DFT results

| Formula | Space group | System | experiment | Functional | Remark | Result |
|---|---|---|---|---|---|---|
| MnPS3 | C2/m | +0.75% uniaxial strain along [010] | - | DFT (LDA) | - | magnetic moment per atom 0.00 μ_B/atom |
| ordered Cd0.5Zn0.5S | R3m | - | - | DFT-PBE | - | theoretical band-gap energy 1.26 eV |
| ordered Ge0.75Si0.25 | P3m1 | +3.6% shear strain between [1-100] and [0001] | - | GFN1-xTB (tight binding) | - | lowest zone-centre optic mode frequency (negative when imaginary) 54.49 1/cm |
| Hf4TiC2N3 | R3m | -1.5% uniaxial strain along [0001] | - | DFT-PBEsol | - | cell volume per atom 11.3 Å3/atom |
| ordered Hf0.75Zr0.25Se2 | - | nanosheet, +3% uniaxial strain along a shortest lattice vector | - | HSE03 | - | theoretical band-gap energy 1.11 eV |
| AlOCl | Pmmn | +2% uniaxial strain along [100] | - | r2SCAN+rVV10 | - | theoretical band-gap energy 6.53 eV |
| In6TeS5 | - | nanosheet, +1.5% uniaxial strain along a shortest lattice vector, other dimensions held | - | DFT-PBEsol | - | mean nearest-neighbour distance 2.548 Å; thickness between the outermost atoms 5.465 Å; smallest first-neighbour distance of sulfur 2.512 Å; longest S–neighbour distance in the first coordination sphere 2.542 Å |
| PtSnTe4 | P2/m | +1% uniaxial strain along [010] | - | rev-vdW-DF2 | - | electronic density of states near the Fermi level (within about 0.2 eV) 0.359 states/eV per atom |
| CsCl-type CoHf | - | - | volume = 15.84 Å³/atom (diffraction) | DFT (LDA) | not the ground state | cell volume per atom 14.6 Å3/atom |
| cubic ZrBaO3 | Pm-3m | started as P4mm | formation enthalpy = -1780 kJ/mol (298 K, Barin's thermochemical tables) | DFT-PBE | - | E_form -3.28 eV atom⁻¹ |
| beta-Si3N4 | - | +2.25% biaxial strain in the (11-20) plane, other dimensions held | - | SCAN | - | reciprocal of the direction-averaged inverse hole effective mass 1.012 m₀ |
| Sn7Si5 | P3m1 | at 1 GPa | - | DFT-PBEsol | - | electronic density of states near the Fermi level (within about 0.4 eV) 0.202 states/eV per atom |
| Al2Zr4CN | P-3m1 | - | - | PET-OMAD-S (machine-learned potential) | - | compression modulus 124 GPa |
| ScNa3F6 | Fm-3m | - | ScNa3F6 (P21/c): volume = 13.20 Å³/atom (diffraction) | DFT-PBEsol | - | cell volume per atom 14.4 Å3/atom |
| L10 NiCu | - | - | - | DFT-PBEsol | without LO-TO splitting | highest optical phonon frequency at Γ 289 1/cm |
| AlBN2 | P3m1 | +2% biaxial strain in the (0001) plane, other dimensions held | - | DFT (LDA) | - | reciprocal of the direction-averaged inverse hole effective mass 0.814 m₀ |
| ordered PbHf0.5Ti0.5O3 | I4mm | - | - | rev-vdW-DF2 | doubtful | effective mass of electrons 0.88 m₀ |
| ordered Sn0.1Si0.4Ge0.5 | I-4 | - | - | DFT-PBEsol | - | E_form 0.04 eV atom⁻¹ |
| Al2GaYN4 | P-42m | on the lattice of ScGaAl2N4 | - | PET-OMat-S (machine-learned potential) | without LO-TO splitting | highest optical phonon frequency at Γ 718 1/cm |
| PbBr2 | P42/mnm | - | PbBr2 (Pnma): refractive index = 2.53 (white light) | DFT-PBE | - | mean high-frequency relative permittivity 4.867; static refractive index n(0) averaged over directions 2.206 |
| PbSi3C2Ge2 | P3m1 | - | - | DFT-PBEsol | doubtful: it includes the strain energy of another functional's geometry | E_form 0.17 eV atom⁻¹ |
| AlGa2P3 | P63mc | - | - | DFT (r2SCAN) | - | cell volume per atom 20.3 Å3/atom |
| NiPdFe2B4 | Pm | - | - | DFT (LDA) | - | density 8.189 g/cc; mean nearest-neighbour distance 1.952 Å; cell parameter a 3.978 Å; b-axis length 3.065 Å; cell parameter along the c axis 5.325 Å; β (conventional cell) 91.48 degrees |
| Ta | Im-3m | at 4.5 GPa | - | revPBE | - | electronic density of states near the Fermi level (within about 0.2 eV) 1.335 states/eV per atom; mean magnitude of the group velocity on the Fermi surface 5.915 10⁵ m/s |
| 2H-TaS2 | P63/mmc | - | - | r2SCAN+D3(BJ)-ATM | - | electronic density of states near the Fermi level (within about 0.2 eV) 0.729 states/eV per atom |
| MnCo | Cmmm | at 6 GPa | - | DFT-PBE | - | magnetic moment per atom 1.61 μ_B/atom |
| ZrMoN2 | P-3m1 | -2% uniaxial strain along [1-100] | - | DFT-PBE | - | ⟨ε_⊥⟩ 0.478 % |
| ordered Ga0.5Al0.5P0.5As0.5 | Pmm2 | -0.8% uniaxial strain along [010] | - | DFT-PBEsol | doubtful | mean high-frequency relative permittivity 10.39; static refractive index n(0) averaged over directions 3.223 |
| Ta2Se5 | P2/m | - | - | r2SCAN+rVV10 | doubtful: it includes the strain energy of another functional's geometry | E_form -0.44 eV atom⁻¹ |
| Ca2SbCl | P3m1 | - | - | DFT-PBEsol | - | cell parameter a 4.578 Å; cell parameter along the c axis 7.298 Å; density 2.976 g/cc; mean nearest-neighbour distance 2.869 Å |
| Ca3PF3 | Pm-3m | - | - | DFT-PBEsol | - | lowest zone-centre optic mode frequency (negative when imaginary) -152.5 1/cm; mean high-frequency relative permittivity 3.637; static refractive index n(0) averaged over directions 1.907; optical anisotropy Δn (n_e − n_o) 0.000 |
| NiAs-type TiAs | P63/mmc | -0.8% biaxial strain in the (0001) plane | - | DFT (LDA) | - | theoretical band-gap energy 0.00 eV |